Computed values

When hexagonal CsSr2AsCl2 (No. 187) is calculated with PBEsol, the hole effective mass mh* harmonically averaged over directions is 0.687 m₀.

We ran PBE on A-type Pr2O3 (P-3m1) (-1% biaxial strain in the (10-10) plane) and found that its V/N is 15 Å3/atom. In the lab, unstrained Pr2O3 (P321) shows a volume of 15.40 Å³/atom (diffraction).

When tetragonal Sc2TaVO8 (No. 82) (-1% equibiaxial strain in (001)) is calculated with vdW-DF-C09, the calculated smallest direct gap is 2.571 eV.

When orthorhombic KYHf2S6 (No. 38) is calculated with WC, the calculated smallest direct gap is 1.231 eV.

We ran LDA on rhombohedral CSi3O8 (No. 160) and found that its hole effective mass mh* harmonically averaged over directions is 1.405 m₀.

We ran rev-vdW-DF2 on a 2D sheet of GeSb2S4 (with the lattice vectors of GeSb2Se4) (remark: doubtful) and found that its work function is 5.4 eV.

When KAuS5 (Ibam) is calculated with PBEsol (remark: doubtful: the differences between the cells may be largely numerical noise or rounding), the average electron effective mass is 0.84 m₀.

We ran GFN1-xTB (tight binding) on h-BN (P63/mmc) (+1.5% uniaxial strain along [1-100]) and found that its energy difference ΔE with respect to the unstrained lattice is 4.894 meV atom⁻¹ and its applied uniaxial stress (σ > 0 for tension) is 11.32 GPa.